First-principles data

Task: estimate the DFT-PBEsol result for CdSc2O4 in R3m.
Answer: V/N 13 Å^3/atom

Task: estimate the DFT-PBEsol result for calcium fluoride in Fm$\bar{3}$m.
Answer: V/N 13 Å^3/atom
As measured, CaF2 (Fm-3m) has a volume of 13.50 Å³/atom (100 K, diffraction).

Task: estimate the revTPSS result for Li$_{2}$TaAsO$_{6}$ in R$\bar{3}$.
Answer: V/N 10 Å^3/atom

Task: estimate the PET-OMAD-S+D3(BJ) (machine-learned potential) result for zinc-blende gallium nitride.
Answer: V/N 11 Å^3/atom
Experimentally, GaN (P63mc) has a volume of 11.52 Å³/atom (diffraction).